First-principles data

With DFT (LDA), we obtain for Nb3Sb in Pm-3n (remark: doubtful) a density of states within about 0.2 eV of the Fermi level of 0.470 states/eV per atom. Calculations on TiTaCo6 in P-6m2 with WC yield a density of states within about 0.2 eV of the Fermi level of 1.109 states/eV per atom. Calculations on TaMo2 in I4/mmm with PBEsol+SOC yield a density of states within about 0.2 eV of the Fermi level of 0.432 states/eV per atom and a mean Fermi velocity of 7.757 10⁵ m/s. Calculations on AgTi in I41/amd with DFT (PBEsol) yield a density of states within about 0.2 eV of the Fermi level of 1.014 states/eV per atom, a mean Fermi velocity of 2.515 10⁵ m/s, a spin polarisation near the Fermi level of 53.13 %, a largest spin moment on one atom of 1.043 μB, a Drude plasma energy (mean over directions) of 3.918 eV and a Drude plasma energy (in the basal plane) of 3.814 eV. Calculations on L12 trinickel silicide (-0.8% [110] uniaxial strain) with DFT (LDA) (remark: doubtful) yield a density of states within about 0.2 eV of the Fermi level of 0.438 states/eV per atom. With LDA (VWN), we obtain for B2 YRh in Pm-3m a density of states within about 0.2 eV of the Fermi level of 0.533 states/eV per atom, a mean Fermi velocity of 4.842 10⁵ m/s and a resistivity times mean free path, ρλ (mean over directions) of 14.84 10⁻¹⁶ Ω m². Calculations on TaVGe in P3m1 with DFT (LDA) yield a density of states within about 0.2 eV of the Fermi level of 0.677 states/eV per atom and a mean Fermi velocity of 3.409 10⁵ m/s. Calculations on LaCd2Ge2 in P-3m1 with DFT (r2SCAN) yield a density of states within about 0.2 eV of the Fermi level of 0.469 states/eV per atom, a shear modulus (Hill average) of 24.60 GPa, a Young's modulus (Hill average) of 65.33 GPa, an elastic constant C11 of 107.3 GPa, an elastic constant C12 of 41.25 GPa and an elastic constant C13 of 44.03 GPa. With optB88-vdW, we obtain for L12 scandium trialuminide a density of states within about 0.2 eV of the Fermi level of 0.332 states/eV per atom and a mean Fermi velocity of 7.076 10⁵ m/s. With DFT (PBEsol), we obtain for VNi2 in Immm (in the unit cell of VPt2) a density of states within about 0.2 eV of the Fermi level of 1.154 states/eV per atom and a mean Fermi velocity of 2.705 10⁵ m/s. With DFT (r2SCAN), we obtain for Hf2Ni in I4/mcm a density of states within about 0.2 eV of the Fermi level of 0.809 states/eV per atom. With DFT (PBEsol), we obtain for Lu (lutecium) in P63/mmc (1.5 GPa) a density of states within about 0.2 eV of the Fermi level of 1.540 states/eV per atom, a mean Fermi velocity of 3.463 10⁵ m/s, a shear modulus (Hill average) of 37.83 GPa, a Young's modulus (Hill average) of 92.65 GPa, an elastic constant C11 of 107.8 GPa and an elastic constant C12 of 33.49 GPa. In experiments on Lu (P63/mmc) at ambient pressure, the Young's modulus is 68.6 GPa, the C11 is 86.2 GPa (single crystal) and the C12 is 32 GPa (single crystal, ultrasonic). In experiments on Lu (hcp, P63/mmc) at ambient pressure, the shear modulus is 27.2 GPa (300 K).